MACE-MPA-0 (machine-learned potential) predicts that the cobalt platinum nickel germanide CoPt2NiGe4 (Pm, #6) has a formation enthalpy of -0.39 eV/atom.
GGA-PBE gives SnSi7C8 (Cm, #8) (uniaxial [001] strain of -4.5%) a CBM effective mass of 0.37 m₀.
GGA-PBE gives the gallium scandium aluminum oxide Ga2ScAlO6 (R3, #146) (remark: without LO-TO splitting) a highest Γ-point phonon frequency of 652 1/cm.
PET-OMat-S (machine-learned potential) predicts that intermetallic ScZn2 (I41/amd, #141) has a mean atomic volume of 17.3 Å3/atom.
optB88-vdW gives CdIn2S4 (Fd-3m) a mean atomic volume of 24.1 Å3/atom. Measurements on it find a volume of 22.48 Å³/atom (diffraction).
rVV10 predicts that Ga2NP (P-6m2, #187) (constrained to the Al2NP lattice) has a DOS within ~0.2 eV of EF of 0.098 states/eV per atom.
SCAN gives Ge2As2STe4 (R3m) (+2% biaxial strain in the (0001) plane, other dimensions held) a calculated Eg^dir of 0.455 eV.
GGA-PBEsol gives the magnesium lanthanum oxide MgLa2O4 (I4/mmm, #139) a reciprocal of the direction-averaged inverse hole effective mass of 1.748 m₀.
GFN1-xTB (tight binding) predicts that CuAu-ordered GaAlAs2 (P-4m2, #115) (+2% biaxial (001) strain at constant perpendicular cell length) has an energy difference ΔE with respect to the unstrained lattice of 7.280 meV/atom and a mean in-plane stress σ∥ (positive = tensile) of 2.311 GPa.
PET-MAD-S 1.6 (machine-learned potential) predicts that the mercury zinc telluride HgZnTe2 (R3m, #160) (constrained to the CdZnTe2 lattice) has a bulk modulus B0 of 43 GPa.
GFN1-xTB (tight binding) predicts that chlorargyrite (AgCl) (-3% (111) biaxial strain) has a calculated Eg^dir of 3.109 eV. In the lab, unstrained AgCl (Fm-3m) shows a smallest direct gap of 5.1 eV (roughly, at an unstated temperature, from the absorption edge).
LDA predicts that Mg2HgIn2Si (Pm) has a formation enthalpy of -0.08 eV/atom.